Simulation summary

compound & space group & system & functional & remark & volume [Å^3/atom] & experiment \\
\hline
Zn4S2SeTe & I-4 & - & DFT (PBEsol) & - & 22 & - \\
Mg2SSe & P-4m2 & - & SevenNet-0 (machine-learned potential) & - & 25 & - \\
LaAgZnGa2 & I-4m2 & - & PET-OMat-S (machine-learned potential) & - & 21 & - \\
Cd3HgS2Se2 & R3m & +3% biaxial strain in the (10-10) plane & hybrid DFT (HSE06) & - & 28 & - \\
NaAu2Cl3 & I4/mmm & - & MS0 & doubtful: it relaxed to a cell whose proportions differ from the given one's by over 8% & 28 & - \\
Sc2SbTe & R3m & - & DFT (PBEsol) & - & 25 & - \\
ZrAuAg4 & P6/mmm & - & DFT (PBEsol) & - & 18 & - \\
Ag2InBS4 & I-4 & (001) biaxial strain, ε = +3% & DFT (PBEsol) & - & 20 & - \\
Ta2Ti2CN & Imm2 & - & r²SCAN+SOC & - & 13 & - \\
RuCu8 & I4/mmm & at 3 GPa & DFT (r2SCAN) & - & 12 & - \\
SrCaGe2Se4 & P2/m & +2.4% biaxial strain in the (001) plane & WC & - & 26 & - \\
Ba2In2O5 & P4/mmm & - & DFT (r2SCAN) & - & 16 & Ba2In2O5 (Ima2): volume 16.97 Å³/atom (diffraction) \\
Cs3Ag2Cl2Br3 & I4/mmm & - & CHGNet 0.3.0 (machine-learned potential) & - & 39 & - \\
Nb2TaV3 & R-3m & - & DFT (PBEsol) & - & 16 & - \\
1T-TaSe2 & - & -2% axial strain in the [1-100] direction & r²SCAN+rVV10 & - & 22 & unstrained TaSe2 (P63/mmc): volume 21.58 Å³/atom (diffraction) \\
Ba10CaLa & I4/mmm & (100) biaxial strain, ε = -2% & DFT (PBEsol) & - & 52 & - \\
Si5Ge3 & Cm & - & DFT-LDA & - & 20 & - \\
HfAsSb & P4/nmm & - & DFT (PBEsol) & - & 21 & - \\
VRh7 & Fm-3m & - & PET-MAD-S 1.6 (machine-learned potential) & - & 14 & - \\
Nb4MoN5 & Amm2 & - & vdW-DF-cx & - & 11 & - \\
CuGeAsTe & R3m & - & DFT-LDA & - & 24 & - \\
BaLaZr2O6 & P4/mmm & - & MACE-MPA-0 (machine-learned potential) & - & 15 & - \\
Zr4Se3S & I4mm & - & DFT (PBEsol) & - & 19 & - \\
Cs2Cd2SnTe4 & C2/m & - & PET-MAD-S 1.6 (machine-learned potential) & - & 39 & - \\
TiAg2 & P6/mmm & - & DFT (PBEsol) & - & 16 & - \\
In4NAs2P & P3m1 & - & BEEF-vdW & - & 26 & - \\
Ir2ZnAl & P4/mmm & - & SevenNet-0 (machine-learned potential) & - & 14 & - \\
YSc3C2 & R-3m & - & DFT (r2SCAN) & - & 19 & - \\
LiYS2 & I41/amd & - & hybrid DFT (HSE06) & - & 20 & - \\
Sn3Si5GeC3 & Cm & (001) biaxial strain, ε = +3% & r²SCAN+D3(BJ)-ATM & - & 19 & - \\
Ca3PCl3 & Cmmm & - & WC & - & 26 & Ca3PCl3 (Pm-3m): volume 26.22 Å³/atom (diffraction) \\
ZrNi6Al & P4/mmm & - & MACE-MPA-0 (machine-learned potential) & - & 12 & - \\